With HSEsol, we obtain for trigonal BaRhSO₆ (#149) a largest spin moment on one atom of 0.478 μB.
With hybrid DFT (HSE06), we obtain for orthorhombic nickel antimonate (NiSb₂O₆) (#65) a largest spin moment on one atom of 1.738 μB. Experimentally, NiSb2O6 (P42/mnm) has an ordered moment of 1.6 μB (for Ni, 1.5 K, neutron powder diffraction).
With DFT (r2SCAN), we obtain for cubic gadolinium orthogallate (GdGaO₃) (#221) (using the LaGaO₃ cell parameters) a largest spin moment on one atom of 6.756 μB and a median energy of the optical transitions of 7.953 eV.
With TM, we obtain for UPt (Cmcm) (remark: doubtful: a label or description may not fit the structure that was computed) a largest spin moment on one atom of 1.059 μB.
Calculations on trigonal CaMnTeSO₈ (#156) (using the CaMgTeSO₈ cell parameters) with DFT (r2SCAN) yield a largest spin moment on one atom of 4.517 μB.
Calculations on trigonal Ba₃Fe₂PbO₉ (#164) with M06-SX (remark: not the ground state) yield a largest spin moment on one atom of 3.896 μB.
Calculations on GdAlH6 (R-3m) with HSEsol yield a largest spin moment on one atom of 6.864 μB.
With DFT (r2SCAN), we obtain for triclinic CrAs₂S₄ (#2) a largest spin moment on one atom of 3.229 μB.
With AM05, we obtain for trigonal Li₁₄Mn₂O₉ (#147) ((0001) biaxial strain, ε_∥ = +3%, ε_⊥ = 0) a largest spin moment on one atom of 4.167 μB.
With DFT (r2SCAN), we obtain for hexagonal Y₃CoGaS₇ (#173) (FM ordering) a largest spin moment on one atom of 2.427 μB.
Calculations on C12H14MnN4O14 (P-1) (at 1 GPa) with rVV10 yield a largest spin moment on one atom of 3.284 μB.
With WC, we obtain for monoclinic MgCrF₅ (#15) (parallel (FM) spin order) a largest spin moment on one atom of 2.322 μB.
With DD-RSH-CAM, we obtain for triclinic C₁₄H₈Fe₂N₆O₄S₄ (#2) (at 4 GPa) a largest spin moment on one atom of 3.693 μB.
Calculations on tetragonal manganese gallium selenide (MnGa₂Se₄) (#82) (spin spiral, turn angle 90°) with hybrid DFT (HSE06) yield a largest spin moment on one atom of 4.437 μB and an energy relative to the parallel start of -1.281 meV per Mn atom. Measurements on MnGa2Se4 (I-4) find an ordered moment of 4.8 μB (for Mn, neutron powder diffraction at 4.2 and 3 K).
Calculations on MnGe3S2Te2 (R-3m) with DFT-PBEsol yield a largest spin moment on one atom of 4.232 μB.
Calculations on trigonal TiMoTaO₆ (#163) (-3% [112̄0] uniaxial strain) with DFT (r2SCAN) yield a largest spin moment on one atom of 2.405 μB, an energy relative to the unstrained cell of 8.940 meV/atom and a uniaxial stress, positive in tension of -8.131 GPa.
Calculations on tetragonal Cu₂MnGeS₄ (#121) with SCAN yield a largest spin moment on one atom of 4.318 μB. In experiments on Cu2MnGeS4 (Pmn21), the ordered moment is 4.3 μB (for Mn, neutron diffraction).
With r2SCAN+D4, we obtain for C12H12Br2Cl2CuN2 (P-1) a largest spin moment on one atom of 0.546 μB.
Calculations on monoclinic Sr₃RuO₆ (#12) (-0.5% [100] uniaxial strain) with hybrid DFT (HSE06) yield a largest spin moment on one atom of 1.450 μB.
Calculations on Cr2AlInSe6 (Cm) (spins ferromagnetic) with sX-LDA yield a largest spin moment on one atom of 3.661 μB.
With DFT (LDA), we obtain for tetragonal Sr₂FeAsO₆ (#87) (FM ordering) a largest spin moment on one atom of 3.834 μB and a median energy of the optical transitions of 6.861 eV.
Calculations on monoclinic C₁₄H₂₄N₂NiO₁₅P₄ (#15) (at 2 GPa) with rVV10 yield a largest spin moment on one atom of 1.587 μB.
With HISS, we obtain for Fe4As5O13 (P-1) (remark: not the ground state) a largest spin moment on one atom of 4.237 μB.
Calculations on CdCrRh4Ga2 (P4/mmm) with hybrid DFT (HSE06) yield a largest spin moment on one atom of 3.157 μB.
Calculations on hexagonal CrSnO₂ (#194) (UUDD spin arrangement) with MS0 yield a largest spin moment on one atom of 2.864 μB and an energy relative to the parallel start of 0.865 meV per Cr atom.
With hybrid DFT (HSE06), we obtain for tetragonal MnBiO₄ (#141) (parallel (FM) spin order) a largest spin moment on one atom of 1.857 μB.
Calculations on Y3Ni2MnAl3 (P-62m) (spins parallel) with DFT-PBEsol yield a largest spin moment on one atom of 2.511 μB, a density of states within about 0.4 eV of the Fermi level of 0.799 states/eV per atom and a spin polarisation near the Fermi level of -4.24 %.
Calculations on monoclinic HNiOCl (#8) (↑↑↓) with M06-SX yield a largest spin moment on one atom of 1.719 μB and an energy relative to the parallel start of 3.909 meV per Ni atom.
Calculations on rhombohedral NiAg₂Mn₂O₆ (#146) with AM05 yield a largest spin moment on one atom of 2.605 μB.
Calculations on cubic Sr₂LuFeO₆ (#225) (under biaxial strain of -2% in the (001) plane) with hybrid DFT (HSE06) (remark: not the ground state) yield a largest spin moment on one atom of 2.777 μB.
Calculations on cubic C₄H₁₂Br₄FeAs (#216) with LDA+U yield a largest spin moment on one atom of 3.942 μB.
Calculations on tetragonal Sm₂ZnSi (#123) with PBEsol+SOC yield a largest spin moment on one atom of 5.404 μB and a largest orbital moment on one atom, in size of 1.694 μB.